[PBEsol] Ag1 Al4 in I4/m, no. 87: volume = 16.4 Å³/atom
[LDA] K1 Sb1 Zn1 in P6_3/mmc, no. 194: volume = 28.8 Å³/atom; vs expt.: volume 31.24 Å³/atom (diffraction)